At the HSE level, P substituting for O in Cs₃MoO₃F₃ (R3) (on 1 of 9 sublattice sites) shows a theoretical largest E_g near the Fermi energy of 1.610 eV, a theoretical occupied-unoccupied gap of 1.610 eV, a total magnetic moment per cell of 1 μB and a maximum local spin moment of 0.507 μB.
At the rVV10 level, a neutral S-on-N antisite (site 2 of 3) in VS2N3Br2 (P-1) (32-atom cell) (remark: doubtful) shows a theoretical largest E_g near the Fermi energy of 0.307 eV.
According to r²SCAN, Sn substituting for S (site 1 of 3) in GeS2 (Fdd2) (1 in 24) (remark: doubtful: it relaxed to a cell whose proportions differ from the given one's by over 8%) has a theoretical largest E_g near the Fermi energy of 2.009 eV and a theoretical occupied-unoccupied gap of 2.009 eV. As measured, undoped GeS2 (phase not stated) has a band gap of 3.4 eV.
At the HSE level, Tl substituting for Al (site 1 of 5) in InGa₂Al₅As₈ (Cm) (on 1 of 10 sublattice sites) shows a theoretical largest E_g near the Fermi energy of 1.590 eV and a theoretical occupied-unoccupied gap of 1.590 eV.
According to HSE, Hf₂CN₄ (P3̄m1) has a theoretical largest E_g near the Fermi energy of 3.532 eV and a theoretical occupied-unoccupied gap of 3.532 eV.
At the r2SCAN0 level, Se substituting for Zn in stannite-type Cu₂ZnSiTe₄ (on 1 of 4 sublattice sites) shows a theoretical largest E_g near the Fermi energy of 1.232 eV and a theoretical occupied-unoccupied gap of 1.232 eV. Measurements on undoped Cu2ZnSiTe4 (stannite, I-42m) find a band gap of 1.47 eV (300 K, direct).
At the HSE level, Sc substituting for La in Ba₂LaTaO₆ (R3̄) (on 1 of 4 sublattice sites) shows a theoretical largest E_g near the Fermi energy of 4.769 eV and a theoretical occupied-unoccupied gap of 4.769 eV.
According to HSE, P substituting for S (next to 1 Cu, 1 Hf and 2 Sc) in ScCuHfS₄ (Imma) (on 1 of 16 sublattice sites) has a theoretical largest E_g near the Fermi energy of 0.592 eV and a theoretical occupied-unoccupied gap of 0.000 eV.
At the evGW0@r2SCAN level, AsSe₂ (C2/m) shows a theoretical largest E_g near the Fermi energy of 0.966 eV and a theoretical occupied-unoccupied gap of 0.966 eV.
At the HISS level, Ge substituting for N in Sr₃NBi (Pm3̄m) (on 1 of 7 sublattice sites) (remark: doubtful) shows a theoretical largest E_g near the Fermi energy of 0.525 eV, a total magnetic moment per cell of 1 μB and a maximum local spin moment of 0.435 μB. Experimentally, Sr3NBi (Pm-3m) has an optical gap of 0.89 eV (at an unstated temperature, by diffuse reflectance, on a powder).
At the HSE level, a neutral Sn self-interstitial in SnGeSe₃ (P2₁/c) (supercell of 40 atoms) shows a theoretical largest E_g near the Fermi energy of 0.846 eV and a theoretical occupied-unoccupied gap of 0.846 eV.
At the HSE level, WMo₃S₂Se₆ (Pm) shows a theoretical largest E_g near the Fermi energy of 1.359 eV and a theoretical occupied-unoccupied gap of 1.359 eV.
At the r²SCAN level, In substituting for Pt (next to 3 Se and 3 Te) in a sheet of Pt₃Se₄Te₂ (on 1 of 9 sublattice sites) shows a theoretical largest E_g near the Fermi energy of 0.905 eV and a theoretical occupied-unoccupied gap of 0.000 eV.
According to r²SCAN, a neutral Mn self-interstitial in Rb₂Mn₃Se₄ (Ibam) (supercell of 36 atoms) (remark: not the ground state) has a theoretical largest E_g near the Fermi energy of 0.698 eV and a theoretical occupied-unoccupied gap of 0.000 eV.
At the r2SCAN0 level, a neutral Mo vacancy (site 3 of 3) in WMo3S3Te5 (Pm) (24-atom cell) shows a theoretical largest E_g near the Fermi energy of 0.974 eV and a theoretical occupied-unoccupied gap of 0.974 eV.
According to HSE, Sn substituting for Hf (6-fold site) in HfGeSiN₄ (Cm) (on 1 of 4 sublattice sites) has a theoretical largest E_g near the Fermi energy of 2.972 eV and a theoretical occupied-unoccupied gap of 2.972 eV.
According to revM06, a neutral As-on-P antisite defect (site 1 of 2) in Al₇P₄As₃ (P1) (supercell of 28 atoms) has a theoretical largest E_g near the Fermi energy of 3.460 eV and a theoretical occupied-unoccupied gap of 3.460 eV.
At the HSE level, Sn substituting for Te in Ga₂Se₂Te (I4₁md) (on 1 of 8 sublattice sites) shows a theoretical largest E_g near the Fermi energy of 1.414 eV and a theoretical occupied-unoccupied gap of 1.414 eV.
According to HISS, Se substituting for I in a sheet of calcium diiodide (CaI₂) (on 1 of 24 sublattice sites) has a theoretical largest E_g near the Fermi energy of 3.131 eV, a theoretical occupied-unoccupied gap of 2.314 eV, a total magnetic moment per cell of 1 μB and a maximum local spin moment of 0.707 μB.
According to DFT-LDA, a neutral Se vacancy in K2PbSSe (P-1) (30-atom cell) has a theoretical largest E_g near the Fermi energy of 0.878 eV and a theoretical occupied-unoccupied gap of 0.369 eV.
According to HISS, a neutral Sn self-interstitial in SnZnO₂ (P1̄) (supercell of 32 atoms) has a theoretical largest E_g near the Fermi energy of 0.881 eV and a theoretical occupied-unoccupied gap of 0.881 eV.
According to HSE, a neutral Cu vacancy in K3Cu3As2 (R-3m) (32-atom cell) has a theoretical largest E_g near the Fermi energy of 1.306 eV and a theoretical occupied-unoccupied gap of 0.000 eV.
According to DD-RSH-CAM, monoclinic aluminum orthoniobate (C2/m) has a theoretical largest E_g near the Fermi energy of 6.681 eV and a theoretical occupied-unoccupied gap of 6.681 eV.
At the GGA-PBEsol level, Hg substituting for Au in Rb₃AuSn₄ (Pmmn) (on 1 of 4 sublattice sites) (remark: doubtful) shows a theoretical largest E_g near the Fermi energy of 0.213 eV.
At the GGA-PBEsol level, I substituting for S (site 4 of 7) in CdZn₆S₇ (R3m) (on 1 of 21 sublattice sites) shows a theoretical largest E_g near the Fermi energy of 1.238 eV and a theoretical occupied-unoccupied gap of 0.000 eV.
At the TASK level, Nb substituting for Mo in H₂MoO₃Cl₂ (Pmn2₁) (on 1 of 4 sublattice sites) shows a theoretical largest E_g near the Fermi energy of 2.111 eV and a theoretical occupied-unoccupied gap of 0.542 eV.
At the rev-vdW-DF2 level, WMo₃Se₅Te₃ (Pm) shows a theoretical largest E_g near the Fermi energy of 0.720 eV and a theoretical occupied-unoccupied gap of 0.720 eV.
According to HSE, a neutral vacancy on the As sublattice (site 2 of 3) in Al₆As₅Sb (C222) (supercell of 24 atoms) has a theoretical largest E_g near the Fermi energy of 0.498 eV and a theoretical occupied-unoccupied gap of 0.000 eV.
At the HSE06+D3(BJ) level, Ge substituting for B (site 2 of 2) in boron disulfide (BS₂) (P2₁/c) (on 1 of 8 sublattice sites) (remark: doubtful: a hybrid seldom loses a moment, so this one has probably kept a false state from its start) shows a theoretical largest E_g near the Fermi energy of 2.216 eV, a theoretical occupied-unoccupied gap of 0.000 eV, a total magnetic moment per cell of 0.000 μB and a maximum local spin moment of 0.000 μB.
According to PBEsol+D3(BJ), KNaSn2Cl6 (R3) has a theoretical largest E_g near the Fermi energy of 2.520 eV and a theoretical occupied-unoccupied gap of 2.520 eV.
At the r2SCAN+D4 level, a neutral vacancy on the K sublattice (6-fold site) in K₂AuAsS₄ (P2₁/m) (supercell of 32 atoms) shows a theoretical largest E_g near the Fermi energy of 1.184 eV and a theoretical occupied-unoccupied gap of 0.000 eV.
According to r2SCAN+rVV10, Te substituting for Sb in GaAl₅As₅Sb (P3m1) (on 1 of 4 sublattice sites) has a theoretical largest E_g near the Fermi energy of 0.920 eV and a theoretical occupied-unoccupied gap of 0.000 eV.